Calculated properties

NaInO<sub>2</sub> (Fd-3m)
functional: r2SCAN meta-GGA
mean atomic volume: 12.3 Å3/atom

cubic perovskite CsMgH<sub>3</sub>
functional: r2SCAN meta-GGA
mean atomic volume: 15.3 Å3/atom

LiAsH<sub>2</sub> (P-42<sub>1</sub>m)
functional: r2SCAN+rVV10
mean atomic volume: 14.5 Å3/atom

HfS<sub>2</sub> (Fd-3m)
functional: r2SCAN+rVV10
mean atomic volume: 22.6 Å3/atom

PtCu (P4/mmm)
functional: r2SCAN meta-GGA
mean atomic volume: 13.5 Å3/atom

NbSCl<sub>3</sub> (P2/c)
functional: r2SCAN+D4
mean atomic volume: 24.9 Å3/atom

SrPdIn<sub>2</sub> (Cmcm)
functional: r2SCAN meta-GGA
mean atomic volume: 24.7 Å3/atom

ScAlCO (P3m1)
functional: r2SCAN meta-GGA
mean atomic volume: 11.6 Å3/atom
experiment: ScAlCO (R-3m): volume = 11.55 Å³/atom (293 K, diffraction)

NbSbHTe (R3m)
functional: DFT (PBE)
mean atomic volume: 21.4 Å3/atom

TaP (P-6m2)
functional: r2SCAN meta-GGA
mean atomic volume: 15.8 Å3/atom

In<sub>3</sub>Bi<sub>2</sub> (P-3m1)
functional: r2SCAN+rVV10
mean atomic volume: 31.5 Å3/atom

Mg<sub>3</sub>H<sub>4</sub>F<sub>2</sub> (C2/m)
functional: HSE06 hybrid DFT
mean atomic volume: 15.2 Å3/atom

delta-TaON
functional: r2SCAN+rVV10
mean atomic volume: 13.0 Å3/atom
experiment: TaON (P21/c): volume = 10.66 Å³/atom (diffraction)

Na<sub>7</sub>CdBC<sub>57</sub> (P1)
functional: r2SCAN meta-GGA
mean atomic volume: 11.0 Å3/atom

Li<sub>4</sub>NBr (R-3m)
functional: r2SCAN meta-GGA
mean atomic volume: 13.8 Å3/atom

LiY<sub>3</sub>Ir<sub>2</sub>I<sub>2</sub> (R-3m)
functional: r2SCAN+rVV10
mean atomic volume: 25.9 Å3/atom

LiBeB<sub>4</sub>N<sub>5</sub> (Cmcm)
functional: r2SCAN+rVV10
mean atomic volume: 9.0 Å3/atom

AgHg2GaTe4 (Cm)
functional: HSE06+D3
mean atomic volume: 31.4 Å3/atom

KNbO<sub>2</sub> (P6<sub>3</sub>/mmc)
functional: r2SCAN+rVV10
mean atomic volume: 12.5 Å3/atom

CoCr<sub>2</sub>N<sub>3</sub> (P3m1)
functional: r2SCAN meta-GGA
mean atomic volume: 8.5 Å3/atom

Sb<sub>2</sub>Te<sub>3</sub> (P-3m1)
functional: r2SCAN+rVV10
mean atomic volume: 33.4 Å3/atom
experiment: Sb2Te3 (R-3m): volume = 31.24 Å³/atom (diffraction)

Ca3SbH(BH4)2 (P21), no spin
functional: r2SCAN meta-GGA
mean atomic volume: 13.0 Å3/atom

ScHCl (R-3m)
functional: r2SCAN+rVV10
mean atomic volume: 15.3 Å3/atom

Ba<sub>5</sub>Mg<sub>44</sub>P<sub>10</sub> (Cmmm)
functional: r2SCAN meta-GGA
mean atomic volume: 23.2 Å3/atom

Sc<sub>4</sub>O<sub>4</sub>(OH)<sub>3</sub>F (Pm)
functional: r2SCAN meta-GGA
mean atomic volume: 12.1 Å3/atom

CuSe (F-43m)
functional: r2SCAN+rVV10
mean atomic volume: 19.9 Å3/atom
experiment: CuSe (P63/mmc): volume = 19.31 Å³/atom (diffraction)

ZnC<sub>4</sub>O<sub>4</sub> (I-4)
functional: r2SCAN+rVV10
mean atomic volume: 11.0 Å3/atom

AlC<sub>2</sub>N<sub>3</sub>Te (Pmmn)
functional: r2SCAN+D4
mean atomic volume: 19.1 Å3/atom

Li<sub>2</sub>PtH<sub>6</sub> (Fm-3m)
functional: r2SCAN+rVV10
mean atomic volume: 8.2 Å3/atom

CuGaCl<sub>4</sub> (P-42c)
functional: r2SCAN+rVV10
mean atomic volume: 23.6 Å3/atom
experiment: volume = 24.90 Å³/atom (288 K, diffraction)

YbRhIn<sub>4</sub> (Pmma)
functional: r2SCAN meta-GGA
mean atomic volume: 22.6 Å3/atom

UN2 (Fm-3m)
functional: r2SCAN meta-GGA
mean atomic volume: 12.2 Å3/atom
experiment: volume = 12.40 Å³/atom (diffraction)